DFT results

ordered Sn0.1Ge0.9 [P21, monoclinic] was studied in r2SCAN meta-GGA, where its volumetric mass density equals 5.34 g/cm^3, its decomposition energy ΔEd (compound minus competing phases) equals 29 meV atom⁻¹ and its atomization energy per atom equals 3.78 eV/atom.
Within SCAN, Al27AsBeC20 [Cm, monoclinic] is found to have a volumetric mass density of 3.08 g/cm^3.
Within r2SCAN meta-GGA, a (20-1)-oriented GeLa2Pd surface [P21/m, monoclinic] is found to have a workfunction of 2.57 eV.
CaMnAlO4 [Pnma] was studied in HSE06 hybrid DFT, where its computed bandgap energy equals 2.57 eV.
Ir3NiSi2 [P-4m2, tetragonal] was studied in r2SCAN meta-GGA, where its formation energy from the elements equals -0.54 eV/atom.
chalcopyrite lithium indium telluride was studied in r2SCAN meta-GGA, where its total magnetic moment per atom equals 0.00 μ_B/atom.
Within r2SCAN meta-GGA, ScTi2O5 [Cmcm] is found to have a volumetric mass density of 3.80 g/cm^3, a decomposition energy ΔEd (compound minus competing phases) of 0 meV atom⁻¹ and an atomization energy per atom of 6.90 eV/atom.
Within HSE06 hybrid DFT, NaBaScWO6 [F-43m] is found to have a formation energy from the elements of -2.77 eV/atom.
Within r2SCAN+rVV10, SnTe4Y5 [I4/m, tetragonal] is found to have a total magnetic moment per atom of 0.00 μ_B/atom.
CaO8SrW2 [P-1, triclinic] was studied in an estimate of Ce³⁺'s light (r2SCAN+U ΔSCF and a learned potential's force constants, scaled to measurement), where its estimated Ce³⁺ 5d→4f emission energy equals 3.02 eV.
ZnAl2Te4 (zinc aluminum telluride) [I-4, tetragonal] was studied in HSE06 with spin-orbit coupling where it matters, averaged at 300 K, over all directions, where its direction-averaged hole mass from HSE06 equals 0.65 m_0.
Mg4Zn3O7 [I4/mmm] was studied in r2SCAN meta-GGA, where its G-modulus equals 107 GPa and its modulus of elasticity equals 267 GPa.
Within r2SCAN meta-GGA, B6Co4Fe3Ni16 [F-43m, cubic] is found to have a volumetric mass density of 8.37 g/cm^3, a decomposition energy ΔEd (compound minus competing phases) of 34 meV atom⁻¹, an atomization energy per atom of 5.19 eV/atom and a density of states at the Fermi energy of 0.53 per eV per atom.
Within r2SCAN+rVV10, Ba3GeO [Imma, orthorhombic] is found to have a computed bandgap energy of 0.18 eV. As measured, Ba3GeO (Pnma) has an optical gap of 0.58 eV (at an unstated temperature, by diffuse reflectance, on a polycrystal).
Bi2Co12Fe10Na [Pmma, orthorhombic] was studied in r2SCAN meta-GGA, where its cell volume per atom equals 13.8 A^3/atom.
Ga6In9K2O24Tl [C2/m, monoclinic] was studied in r2SCAN meta-GGA, where its bulk modulus K equals 156 GPa.
HgMo2RbSb5 [I4/mcm, tetragonal] was studied in r2SCAN meta-GGA, where its total magnetic moment per atom equals 0.00 μ_B/atom.
Be5Sb2Te4 [C2221, orthorhombic] was studied in HSE06 hybrid DFT, where its computed bandgap energy equals 1.92 eV.
W8TcSi [P4/nmm] was studied in r2SCAN meta-GGA, where its G-modulus equals 162 GPa and its modulus of elasticity equals 413 GPa.
CaGeNaSe2Te [C2/m, monoclinic] was studied in r2SCAN+rVV10, where its bulk modulus K equals 30 GPa.
Within r2SCAN+rVV10, F42S3Sb16 [P1, triclinic] is found to have a cell volume per atom of 16.6 A^3/atom.
O17Pb12 [P1, triclinic] was studied in r2SCAN meta-GGA, where its total magnetic moment per atom equals 0.00 μ_B/atom.
Al3Cu4 [Cmcm, orthorhombic] was studied in r2SCAN meta-GGA, where its total magnetic moment per atom equals 0.00 μ_B/atom.
Within r2SCAN+U, BaCuO2 (barium cuprate) [P42/mmc, tetragonal] is found to have a bulk modulus K of 113 GPa. As measured, BaCuO2 (Im-3m) has a bulk modulus of 114 GPa.